Compound  Symmetry  System  Method  Remark  ω_max(Γ) [cm-1]  lab value
Ga3Al2P3Sb2  Imm2  -  PET-OMat-S (machine-learned potential)  without LO-TO splitting  405  -
cubic SrGa2O4 (strontium gallate)  Fd-3m  -  r2SCAN  without LO-TO splitting  713  -
tetragonal TaPd  P4/nmm  -1.5% (001) biaxial strain  PET-OMat-S (machine-learned potential)  without LO-TO splitting  202  -
tetragonal V5Mo2  I4/mmm  P = 5 GPa  r2SCAN  without LO-TO splitting  302  -
rhombohedral CdO (cadmium monoxide)  R3m  +1% [0001] uniaxial strain  r2SCAN  without LO-TO splitting  464  unstrained CdO (rocksalt, Fm-3m): highest zone-centre phonon 262 cm⁻¹ (infrared measurements)
cubic rhenium(VI) oxide  Pm-3m  P = 12 GPa  PET-OMAD-S (machine-learned potential)  without LO-TO splitting  803  -
hexagonal RbSi (rubidium monosilicide)  P-62m  -  PBEsol  without LO-TO splitting  598  -
hexagonal ZrNiSi  P-62m  -  PBEsol  without LO-TO splitting  427  -
cubic CaLaAgCu  F-43m  -  LDA  without LO-TO splitting  176  -
K2PbGeBr6  R3  at 3 GPa  PET-MAD-S 1.6 (machine-learned potential)  doubtful; without LO-TO splitting  182  -
tetragonal HfS (hafnium monosulfide)  I41md  -3% (001) biaxial strain  BEEF-vdW  without LO-TO splitting  361  -
Rb2AuI  R3m  -  r2SCAN  without LO-TO splitting  90  -
tetragonal ZrTiCo2Cu2In2  P-4m2  -1.6% (110) biaxial strain  PBEsol  without LO-TO splitting  247  -
cubic CsPbCl3  Pm-3m  -  PBEsol+SOC  without LO-TO splitting  126  -
trigonal Pt2Cd3  P-3m1  -  r2SCAN  without LO-TO splitting  175  -
tetragonal Zr2Ge  I4/mcm  -  PET-MAD-S 1.6 (machine-learned potential)  without LO-TO splitting  240  -